Formula & Symmetry & System & Method & Remark & Result & measured \\
\hline
CaMgSc4O8 & R3m & Bi substituting for Ca, 1 in 4 & HSE06 hybrid DFT & - & computed largest E$_g$ near the Fermi energy 4.133 eV; computed gap between the highest occupied and lowest unoccupied levels 0.000 eV & - \\
Ge1 Hf1 O4 & I4$_1$/a, No. 88 & Cu replacing Ge, 1/4 substitution & r2SCAN meta-GGA & - & computed largest E$_g$ near the Fermi energy 3.908 eV; computed gap between the highest occupied and lowest unoccupied levels 0.294 eV & - \\
Ga4Se3S & C2/m & neutral Se-on-Ga antisite (site 4 of 4), 32-atom cell & DFT-LDA & - & computed largest E$_g$ near the Fermi energy 0.659 eV; computed gap between the highest occupied and lowest unoccupied levels 0.131 eV & - \\
As2 Ga5 N2 Sb1 & R3m, No. 160 & Si replacing As (site 1 of 2), 1/8 substitution & HSE06 hybrid DFT & - & computed largest E$_g$ near the Fermi energy 0.327 eV; computed gap between the highest occupied and lowest unoccupied levels 0.000 eV & - \\
chalcopyrite CuAlS$_2$ & I$\bar{4}$2d, No. 122 & - & HSE03 & - & computed largest E$_g$ near the Fermi energy 2.950 eV; computed gap between the highest occupied and lowest unoccupied levels 2.950 eV & band gap 3.5 eV (chalcopyrite) \\
Ge1 Sb4 Se4 & P$\bar{3}$m1, No. 164 & In replacing Ge, 1/4 substitution & HSE06 hybrid DFT & - & computed largest E$_g$ near the Fermi energy 0.211 eV; computed gap between the highest occupied and lowest unoccupied levels 0.000 eV & - \\
Al5 P2 Sb3 & R3m, No. 160 & neutral missing Sb atom (site 1 of 3), 70-atom supercell & DD-PBE0 & doubtful: the step to a band edge, which was taken from another method's bands, may not hold here & computed largest E$_g$ near the Fermi energy 0.398 eV & - \\
Fr2NaTlCl6 & Fm-3m & neutral Na-on-Tl antisite, 40-atom cell & HSE06 hybrid DFT & doubtful & computed largest E$_g$ near the Fermi energy 2.989 eV & - \\
Cd1 P2 Si1 & I$\bar{4}$2d, No. 122 & Mn replacing Cd, 1/10 substitution & DFT-LDA & - & computed largest E$_g$ near the Fermi energy 1.008 eV; computed gap between the highest occupied and lowest unoccupied levels 1.008 eV & undoped Cd1 P2 Si1 (I-42d): band gap 2.2 eV \\
NaHF2 & Pnnm & - & M06-SX & - & computed largest E$_g$ near the Fermi energy 9.819 eV; computed gap between the highest occupied and lowest unoccupied levels 9.819 eV & - \\
Al1 In2 O6 Sc1 & C2/m, No. 12 & Lu replacing Sc, 1/4 substitution & B1WC & - & computed largest E$_g$ near the Fermi energy 2.917 eV; computed gap between the highest occupied and lowest unoccupied levels 2.917 eV & - \\
Cd3Hg3SeTe5 & P3m1 & Zn substituting for Hg (next to 1 Se and 3 Te), 16.7% Zn & HSE12s & - & computed largest E$_g$ near the Fermi energy 0.418 eV; computed gap between the highest occupied and lowest unoccupied levels 0.418 eV & - \\
Hf3Zr2S9Se & P3m1 & Cl substituting for S (site 7 of 9), 1 in 27 & HSE06+D3(BJ) & doubtful: the moment doesn't fit the electron count, so bands are partly filled on this k-mesh & computed largest E$_g$ near the Fermi energy 0.887 eV; computed gap between the highest occupied and lowest unoccupied levels 0.000 eV; M$_{tot}$ per cell 0.500 μB; largest atomic spin magnetic moment 0.115 μB & - \\
Ba2 Cl2 Ni1 O10 Te4 & P$\bar{1}$, No. 2 & N replacing O (site 5 of 5), 1/20 substitution & DD-RSH-CAM & doubtful & computed largest E$_g$ near the Fermi energy 2.980 eV & - \\
Cd1 Hg1 Mg1 S3 & P3m1, No. 156 & In replacing Cd (site 1 of 2), 1/8 substitution & DFT-LDA & - & computed largest E$_g$ near the Fermi energy 0.443 eV; computed gap between the highest occupied and lowest unoccupied levels 0.000 eV & - \\
LiH$_3$N$_3$C$_3$O$_3$Cl & R3m, No. 160 & neutral missing O atom, 28-atom supercell & DFT-LDA & - & computed largest E$_g$ near the Fermi energy 3.041 eV; computed gap between the highest occupied and lowest unoccupied levels 3.041 eV & - \\